## AuCu3Sn4 in P-3m1
MACE-MPA-0 (machine-learned potential) results
elastic constant C44: 28.86 GPa

## Mg2Y4Ni2CuAg in Amm2
r²SCAN results
electronic DOS in a window of about ±0.4 eV centered on the Fermi energy: 0.721 states/eV per atom

## GeNiSi in F-43m
AM05 results
electronic DOS in a window of about ±0.2 eV centered on the Fermi energy: 0.336 states/eV per atom
average vF: 7.794 10⁵ m/s

## InGaSb2 in Cm
GGA-PBEsol results
average distance between In and its 4 nearest neighbours: 2.797 Å

## wurtzite gallium antimonide in P6_3mc
PBEsol+D3 results
remark: doubtful: it includes the strain energy of another functional's geometry
E_form: -0.11 eV atom⁻¹
expt.: GaSb (F-43m): formation enthalpy -0.217 eV per atom

## CdScInSe4 in P222
r²SCAN results
energy relative to the composition-weighted average of CdIn2Se4 and CdSc2Se4 in their P-42m forms: 12.02 meV atom⁻¹

## GeSi5N8 in Pm
HSEsol results
theoretical largest spacing between adjacent energy levels near the Fermi level: 5.542 eV
theoretical HOMO-LUMO gap: 5.542 eV

## ordered Sn0.75Ge0.25O2 in P2
GGA-PBEsol results
remark: doubtful
static εr: 13.9

## AlCu in P4/mmm, silver-on-aluminum substitution, 1 out of 16
GGA-PBE results
electronic DOS in a window of about ±0.4 eV centered on the Fermi energy: 0.261 states/eV per atom

## ordered Hf0.5Zr0.5SeTe in Cm, isolated sheet, layer count 2
LDA results
electronic DOS in a window of about ±0.2 eV centered on the Fermi energy: 0.219 states/eV per atom

## Cu2WS2Se2 in Fmm2, sheet, 2 layers
PBE+D3(BJ) results
cleavage energy: 0.45 J/m²

## ordered W0.5Mo0.5N in P6_3/mmc
AM05 results
electronic DOS in a window of about ±0.4 eV centered on the Fermi energy: 0.411 states/eV per atom

## stishovite (silica), neutral vacant silicon site, 24-atom host supercell
GGA-PBE results
remark: doubtful: the moment doesn't fit the electron count, so bands are partly filled on this k-mesh
total magnetization of the cell: 3.147 Bohr magnetons
largest local spin magnetic moment μ_spin: 0.332 Bohr magnetons

## ordered MoSSe0.5Te0.5 in Cm, isolated sheet, layer number N = 1
PBE+D3(BJ) results
remark: doubtful
ionization potential: 4.82 eV

## ordered PtGe0.5Si0.5 in P2_1/m, (010) slab, 7.3 Å thick film
GGA-PBE results
electronic DOS in a window of about ±0.2 eV centered on the Fermi energy: 0.408 states/eV per atom

## lithium nitrate in R-3c, neutral nitrogen-on-lithium antisite defect, 40-atom host supercell
PBEsol+D3 results
total magnetization of the cell: 2 Bohr magnetons
largest local spin magnetic moment μ_spin: 1.780 Bohr magnetons